DFT (PBEsol) gives LiCuAsCl (space group Pmmn) a DOS within ~0.2 eV of E_F of 0.218 states/eV per atom. RPBE gives the Pd-Cu-In compound PdCuIn (space group No. 156) (in the unit cell of AuCuIn) a DOS within ~0.2 eV of E_F of 0.378 states/eV per atom and an average band velocity magnitude at E_F of 8.663 10⁵ m/s. DFT-LDA gives hcp Au (-0.5% isotropic strain within the (11-20) plane) (remark: doubtful) a DOS within ~0.2 eV of E_F of 0.320 states/eV per atom. DFT-LDA gives InAlPBi (space group No. 160) (-4.5% isotropic strain within the (0001) plane) a DOS within ~0.2 eV of E_F of 0.053 states/eV per atom, a strain energy per atom of 46.87 meV/atom and a mean in-plane stress (negative in compression) of -6.368 GPa. DFT (PBE) predicts that Fe (space group Fm-3m) has a DOS within ~0.2 eV of E_F of 1.555 states/eV per atom and an average band velocity magnitude at E_F of 3.863 10⁵ m/s. r2SCAN meta-GGA gives beta-FeB (space group No. 62) (+0.8% isotropic strain within the (001) plane) a DOS within ~0.2 eV of E_F of 0.595 states/eV per atom, a degree of spin polarisation around E_F of -37.82 % and a maximum atom-resolved spin moment of 1.977 μB. Experiment gives unstrained FeB (Pnma) an ordered moment of 1.1 μB (for Fe, 4 K, magnetisation). r2SCAN meta-GGA predicts that the La-Cd-Pb compound La2CdPb (space group No. 38) (remark: doubtful: the average over energy may be far from the value at the Fermi level itself, and can even change the other way) has a DOS within ~0.2 eV of E_F of 1.193 states/eV per atom. r2SCAN+rVV10 gives potassium bismuth ruthenium oxide (KBiRu2O6) (space group No. 123) a DOS within ~0.2 eV of E_F of 0.441 states/eV per atom. SCAN gives Au2CuInBi (space group P3m1) a DOS within ~0.2 eV of E_F of 0.355 states/eV per atom. r2SCAN meta-GGA gives TaVCSn (space group No. 25) (P = 10 GPa) a DOS within ~0.2 eV of E_F of 0.467 states/eV per atom. revTPSS predicts that barium vanadium selenide (BaVSe3) (space group No. 194) (ferromagnetically ordered) has a DOS within ~0.2 eV of E_F of 0.715 states/eV per atom, a degree of spin polarisation around E_F of 65.84 % and a maximum atom-resolved spin moment of 1.198 μB. DFT (PBEsol) gives TiPt2NiSi4 (space group Pm) (-2% biaxial strain in the (010) plane) a DOS within ~0.2 eV of E_F of 0.552 states/eV per atom, a strain energy per atom of 6.858 meV/atom and a mean in-plane stress (negative in compression) of -3.814 GPa. PBE+D3(BJ) gives In2Ga2N3As (space group P3m1) (at 3 GPa) (remark: doubtful: the k-mesh, or the interpolation on it, may be too coarse) a DOS within ~0.2 eV of E_F of 0.220 states/eV per atom. DFT (PBE) gives a freestanding sheet of Fe2AsI (in-plane uniaxial ε = +1%, ⊥ shortest lattice translation) a DOS within ~0.2 eV of E_F of 0.601 states/eV per atom, a degree of spin polarisation around E_F of -10.13 %, a maximum atom-resolved spin moment of 2.514 μB, a strain energy per atom of 0.309 meV/atom and a uniaxial membrane stress (negative in compression) of 0.340 N/m. DFT (PBEsol) gives D022 NbPd3 (in the unit cell of NbAl3) a DOS within ~0.2 eV of E_F of 0.550 states/eV per atom and an average band velocity magnitude at E_F of 4.371 10⁵ m/s. r2SCAN meta-GGA gives alpha-Ti (space group P63/mmc) a DOS within ~0.2 eV of E_F of 0.839 states/eV per atom and an average band velocity magnitude at E_F of 3.169 10⁵ m/s. DFT (PBE) gives the Pd-Pb compound PdPb2 (space group No. 140) a DOS within ~0.2 eV of E_F of 0.514 states/eV per atom. SCAN predicts that Ga4SbN3 (space group No. 215) has a DOS within ~0.2 eV of E_F of 0.205 states/eV per atom. PBE+D3(BJ) predicts that InBP2 (space group No. 164) has a DOS within ~0.2 eV of E_F of 0.233 states/eV per atom. RPBE gives a sheet of NbSnSe4 a DOS within ~0.2 eV of E_F of 0.504 states/eV per atom. DFT-LDA gives ordered WGe0.5Si1.5 (space group No. 38) (-0.75% isotropic strain within the (001) plane) (remark: doubtful) a DOS within ~0.2 eV of E_F of 0.126 states/eV per atom. DFT-LDA predicts that Al has a DOS within ~0.2 eV of E_F of 0.393 states/eV per atom and an average band velocity magnitude at E_F of 15.15 10⁵ m/s. revTPSS gives Mg3Ni3As4 (space group P-43m) (remark: doubtful) a DOS within ~0.2 eV of E_F of 0.508 states/eV per atom. vdW-DF predicts that the La-Ag-Au compound LaAgAu (space group No. 187) has a DOS within ~0.2 eV of E_F of 0.851 states/eV per atom and an average band velocity magnitude at E_F of 4.266 10⁵ m/s. RPBE gives the Ru-Rh-Co compound RuRhCo2 (space group No. 65) a DOS within ~0.2 eV of E_F of 1.324 states/eV per atom, an average band velocity magnitude at E_F of 3.615 10⁵ m/s, a degree of spin polarisation around E_F of -3.17 % and a maximum atom-resolved spin moment of 0.957 μB. MS2 predicts that ordered Hf0.5Zr0.5N (space group No. 123) (+3% biaxial (001) strain at constant perpendicular cell length) has a DOS within ~0.2 eV of E_F of 0.319 states/eV per atom, an average band velocity magnitude at E_F of 10.04 10⁵ m/s, a strain energy per atom of 41.37 meV/atom and a mean in-plane stress (negative in compression) of 17.88 GPa. DFT (PBEsol) predicts that NbTa (space group R-3m) has a DOS within ~0.2 eV of E_F of 1.415 states/eV per atom. SCAN gives hafnium tungsten titanium silicide (HfWTi2Si4) (space group No. 6) (+2% uniaxial deformation along [010]) a DOS within ~0.2 eV of E_F of 0.579 states/eV per atom. DFT-LDA gives the Mn-Ir-In compound MnIrIn2 (space group No. 225) (P = 3 GPa) (remark: doubtful) a DOS within ~0.2 eV of E_F of 0.913 states/eV per atom and a degree of spin polarisation around E_F of -48.81 %. DFT (PBE) gives AuCuSn8 (space group C222) (-3.6% biaxial strain in the (100) plane, other dimensions held) a DOS within ~0.2 eV of E_F of 0.404 states/eV per atom, a strain energy per atom of 29.78 meV/atom and a mean in-plane stress (negative in compression) of -5.647 GPa. r2SCAN meta-GGA gives 1H-CaAlSi (space group No. 187) (+1% isotropic strain within the (0001) plane) a DOS within ~0.2 eV of E_F of 0.318 states/eV per atom, an average band velocity magnitude at E_F of 6.928 10⁵ m/s, a strain energy per atom of 2.591 meV/atom and a mean in-plane stress (negative in compression) of 2.003 GPa. DFT-LDA gives nickel germanide (Ni2Ge) (space group No. 194) (+3% uniaxial deformation along [0001]) a DOS within ~0.2 eV of E_F of 0.618 states/eV per atom.